CsK3Na2Bi2 (space group P3m1)
functional: r²SCAN+rVV10
mean atomic volume: 41.0 Å^3/atom

Ca6Au5 (space group Immm)
functional: DFT (r2SCAN)
electronic density of states N(E_F) with SO coupling: 0.60 per eV per atom

LaY4As5 (space group C2/m)
functional: r²SCAN+rVV10
formation energy per atom: -1.82 eV/atom

VRe2O9 (space group Cmc21)
functional: r²SCAN+U+rVV10
mean atomic volume: 14.9 Å^3/atom
observed: volume = 15.43 Å³/atom (293 K, diffraction)

tricopper silicide (space group Pm-3n)
functional: DFT (r2SCAN)
elastic stiffness C11: 317 GPa
elastic stiffness C12: 87.1 GPa
elastic stiffness C44: 14.0 GPa

C10H12CdN10O12 (space group P-1)
functional: r²SCAN+rVV10 shifted to the HSE06 gap
long-wavelength index of refraction: 1.75
clamped-ion dielectric permittivity ε(∞): 3.07
real part of the complex refractive index at 589 nm: 1.79
zero-frequency electronic birefringence Δn(0): 0.439
refractive-index anisotropy at 589 nm: 0.483
ν_d: 28

PrCoGe2 (space group Cmcm)
functional: DFT (r2SCAN)
electronic density of states at the Fermi level N(E_F): 0.37 per eV per atom

PtIrO4 (space group Cmmm)
functional: DFT (r2SCAN)
Pt 5d partial density of states at the Fermi level per eV per Pt atom: 0.41
Ir 5d partial density of states at the Fermi level per eV per Ir atom: 0.70
O 2p partial density of states at the Fermi level per eV per O atom: 0.17

K2CuVSe4 (space group Fddd)
functional: r²SCAN+rVV10
elastic stiffness C11: 76.4 GPa
elastic stiffness C12: 18.2 GPa
elastic stiffness C13: 13.7 GPa
elastic stiffness C22: 33.2 GPa
elastic stiffness C23: 11.4 GPa
elastic stiffness C33: 38.2 GPa

Gd3Si2S8At (space group C2/c)
functional: DFT (r2SCAN)
mean Bader charge on gadolinium atoms: 1.98 e
mean Bader charge on silicon atoms: 2.73 e
mean Bader charge on sulfur atoms: -1.36 e
mean Bader charge on astatine atoms: -0.52 e

BaCaReN3 (space group P63/mmc)
functional: DFT (r2SCAN)
hull distance: 0.0 meV atom⁻¹
cohesive energy: 5.32 eV/atom
crystallographic density D_x: 5.87 g/cc
formation energy with SOC: -0.972 eV/atom

Zn4MnSe4S (space group Imm2)
functional: DFT (r2SCAN)
mean Mn spin moment together with the spin it induces in its surroundings: 4.94 μB

Sc2Rh2In3 (space group C2/m)
functional: DFT (r2SCAN)
average interband ε₂ between 800 and 2500 nm: 32

B2 cerium monotelluride
functional: r²SCAN+rVV10
crystallographic density D_x: 7.53 g/cc

NbFeNiRh (space group Pmmm)
functional: DFT (r2SCAN)
d(log moment)/d(log volume): 1.28
bulk modulus: 214 GPa

sodium metathioborate (space group R-3c)
functional: r²SCAN shifted to the HSE06 gap
E_onset (direct absorption, α = 1/μm): 3.55 eV
calculated optical absorption onset relative to E_g: 0.06 eV
E_onset (direct absorption, α = 10/μm): 3.97 eV
589 nm absorption coefficient due to k-conserving transitions: 0.00 per μm
photovoltaic efficiency limit of a 0.5 μm film from direct optical transitions: 1.0 %

CuAuAl2Te4 (space group I-4)
functional: r²SCAN+rVV10
B/G: 2.52
speed of longitudinal sound waves: 3.85 km/s
transverse speed of sound: 1.96 km/s
mean sound speed: 2.20 km/s
θ_D: 215 K
amorphous limit of the lattice thermal conductivity: 0.47 W/(m·K)

Ca3Ta3WN8 (space group R-3m)
functional: DFT (r2SCAN)
electronic density of states at the Fermi level N(E_F): 0.39 per eV per atom

Ni2Mn3O8 (space group C2/m)
functional: r²SCAN+U
mean Bader charge on nickel atoms: 1.38 e
mean Bader charge on manganese atoms: 1.99 e
mean Bader charge on oxygen atoms: -1.09 e

Zr5PdBi3 (space group P63/mcm)
functional: DFT (r2SCAN)
R(450 nm): 45 %
R(550 nm): 47 %
R(633 nm): 50 %
R(650 nm): 51 %

Ca3Mg2In9 (space group Immm)
functional: DFT (r2SCAN)
electronic density of states at the Fermi level N(E_F): 0.40 per eV per atom

VRuIr2 (space group Ama2)
functional: DFT (r2SCAN)
vanadium 3d occupation number per atom: 3.9
normalized first moment of the occupied V 3d projected density of states about E_F: -2.13 eV
ruthenium 4d occupation number per atom: 7.2
normalized first moment of the occupied Ru 4d projected density of states about E_F: -2.92 eV
iridium 5d occupation number per atom: 7.8
normalized first moment of the occupied Ir 5d projected density of states about E_F: -3.69 eV

Ba2AgSe3 (space group Cmcm)
functional: r²SCAN+rVV10
electric field gradient V_zz at Ag: -2.79 ×10²¹ V/m²
(V_xx − V_yy)/V_zz at the Ag site: 0.24

Ba4Al3Si (space group Pmm2)
functional: DFT (r2SCAN)
remark: metallic, and in good metals electrons carry most of the heat
B/G: 1.64
speed of longitudinal sound waves: 3.49 km/s
transverse speed of sound: 2.02 km/s
mean sound speed: 2.24 km/s
θ_D: 201 K
amorphous limit of the lattice thermal conductivity: 0.38 W/(m·K)